Calculations on DyWO4 (Cmmm) with PET-OMat-S (machine-learned potential) yield a volume of 13.6 Å³/atom.
With DFT-PBEsol, we obtain for B19 TiAu (Pmma, no. 51) (-1% biaxial strain parallel to (100)) a volume of 16.0 Å³/atom. As measured, unstrained TiAu (Pm-3m) has a volume of 17.23 Å³/atom (diffraction).
Calculations on Ga4SiO8 (C2/m, no. 12) with PET-OMAD-S (machine-learned potential) yield a volume of 10.5 Å³/atom.
With GFN1-xTB (tight binding), we obtain for BN (boron nitride) (P-6m2, no. 187) (uniaxial strain ∥ [1-100]: -1.5%) a volume of 9.2 Å³/atom. Experiment gives unstrained BN (F-43m) a volume of 5.91 Å³/atom (diffraction).
Calculations on Ta3VW2C3 (P3m1) with r²SCAN+rVV10 yield a volume of 12.8 Å³/atom.
Calculations on Na3PS4 (sodium thiophosphate) (Pmn21, no. 31) with MACE-MPA-0 (machine-learned potential) yield a volume of 26.4 Å³/atom. As measured, Na3PS4 (P-421c) has a volume of 21.44 Å³/atom (300 K, diffraction).
With SevenNet-0 (machine-learned potential), we obtain for Sr2CuO3 (Immm) (+2.4% biaxial strain in the (001) plane) a volume of 15.4 Å³/atom. Experiment gives unstrained Sr2CuO3 (Immm) a volume of 14.54 Å³/atom (diffraction).
Calculations on Ba2MnZn2As2O2 (I4/mmm, no. 139) (+1% biaxial strain parallel to (001)) with DFT (r2SCAN) yield a volume of 19.5 Å³/atom.
With SG4, we obtain for V2CO (I41/amd, no. 141) a volume of 9.0 Å³/atom.
Calculations on InMnGaF6 (P312, no. 149) with PBEsol0 yield a volume of 16.3 Å³/atom.
With r²SCAN+SOC, we obtain for Mg4Pt2InAl (P-6m2, no. 187) a volume of 18.6 Å³/atom.
Calculations on ScSb2Se2S2Br (C2/m, no. 12) with DFT (LDA) yield a volume of 23.3 Å³/atom.
Calculations on Zr2TiS5Se (Cm, no. 8) with rVV10 yield a volume of 22.5 Å³/atom.
Calculations on ScYTa2O8 (P2, no. 3) with MACE-MPA-0+D3(BJ) (machine-learned potential) yield a volume of 12.3 Å³/atom.
With hybrid DFT (HSE06), we obtain for Rb3K2AgSb2 (R-3m) a volume of 40.0 Å³/atom.
With DFT (LDA), we obtain for Al2O3 (alumina) (P63/mmc, no. 194) a volume of 8.8 Å³/atom. In experiments on Al2O3 (R-3c), the volume is 8.48 Å³/atom (diffraction).
Calculations on MgZrNi2 (P4/mmm, no. 123) with DFT (r2SCAN) yield a volume of 15.5 Å³/atom.
Calculations on HfSc5Ru4Ga2 (I4/mmm) with OFR2 yield a volume of 16.9 Å³/atom.
With OFR2, we obtain for HfTaSi2 (P4/mmm) a volume of 15.9 Å³/atom.
With DFT-PBEsol, we obtain for Pt8NiAu (P4/m, no. 83) a volume of 14.8 Å³/atom.
With hybrid DFT (HSE06), we obtain for Cs4Sr4AsPBi2 (I4mm, no. 107) a volume of 45.4 Å³/atom.
Calculations on Na2SnTeO6 (R3, no. 146) (uniaxial strain ∥ [0001]: -1%) with DFT-PBEsol yield a volume of 13.1 Å³/atom. As measured, unstrained Na2SnTeO6 (P21/c) has a volume of 11.35 Å³/atom (diffraction).
Calculations on YSc5WO12 (P1, no. 1) with DFT-PBEsol yield a volume of 11.5 Å³/atom.
Calculations on Pd2Ni3Sn2 (R-3m, no. 166) with HISS+SOC yield a volume of 14.3 Å³/atom.